DFT results

r2SCAN+rVV10 predicts that LuTeF (P63/mmc, No. 194) has a net magnetic moment μ of 0.00 μB/atom. r2SCAN+rVV10 gives Cs2TlSbCl6 (Fm-3m) a net magnetic moment μ of 0.00 μB/atom. r2SCAN+U+rVV10 gives V3TeBr7 (P1, No. 1) a net magnetic moment μ of 0.55 μB/atom. r2SCAN+rVV10 gives Nb7C (I4/mmm, No. 139) a net magnetic moment μ of 0.00 μB/atom. r²SCAN gives MnCo2CuC (P4/mmm, No. 123) a net magnetic moment μ of 1.41 μB/atom. GGA-PBE predicts that NaMnF3 (sodium manganese trifluoride) (Pnma, No. 62) has a net magnetic moment μ of 0.00 μB/atom. r²SCAN predicts that BeSi2N2Br4 (P21, No. 4) has a net magnetic moment μ of 0.00 μB/atom. r2SCAN+rVV10 predicts that NiAuO2 (P63/mmc, No. 194) has a net magnetic moment μ of 0.25 μB/atom. r2SCAN+U predicts that K3CrBr5F (Pm) has a net magnetic moment μ of 0.00 μB/atom. r²SCAN gives Cs2AgGaC6 (Amm2) a net magnetic moment μ of 0.00 μB/atom. r2SCAN+U gives Cs2Cr2Cl5F (Cc, No. 9) a net magnetic moment μ of 0.00 μB/atom. r²SCAN predicts that Co4Pt (P63/mmc, No. 194) has a net magnetic moment μ of 1.56 μB/atom. r²SCAN predicts that AgAlSnS4 (Imma) has a net magnetic moment μ of 0.00 μB/atom. r²SCAN gives CsFe3Sb5 (P6/mmm) (remark: the magnetic order is undecided) a net magnetic moment μ of 0.90 μB/atom. r2SCAN+rVV10 predicts that YbOCl (ytterbium oxychloride) (P4/nmm, No. 129) (remark: the magnetic order is undecided) has a net magnetic moment μ of 0.00 μB/atom. Experimentally, YbOCl (layered trigonal R-3m) has a saturation moment per atom of 0.5667 μB (single crystal, in a saturating field, in the basal plane, 1.8 K, vibrating sample magnetometry). GGA-PBE predicts that Lu3SnN (Pm-3m) has a net magnetic moment μ of 0.00 μB/atom. GGA-PBE gives Zr3V2ZnSb3 (P63/mcm, No. 193) a net magnetic moment μ of 0.00 μB/atom. r²SCAN gives vacancy-ordered double perovskite potassium hexachloropalladate(IV) a net magnetic moment μ of 0.00 μB/atom. GGA-PBE gives Ti2ReB6 (P-6m2) a net magnetic moment μ of 0.00 μB/atom. r²SCAN gives Cs3NiS3 (P63/m, No. 176) a net magnetic moment μ of 0.00 μB/atom. r2SCAN+rVV10 predicts that Sr2MnRuO6 (I4/m, No. 87) (remark: the magnetic order is undecided) has a net magnetic moment μ of 0.00 μB/atom. GGA-PBE predicts that NaOH (P213) has a net magnetic moment μ of 0.00 μB/atom. r²SCAN gives BaBeF4 (barium tetrafluoroberyllate) (Pnma, No. 62) a net magnetic moment μ of 0.00 μB/atom. r²SCAN gives Hf6Ta7B16 (Imm2, No. 44) a net magnetic moment μ of 0.00 μB/atom.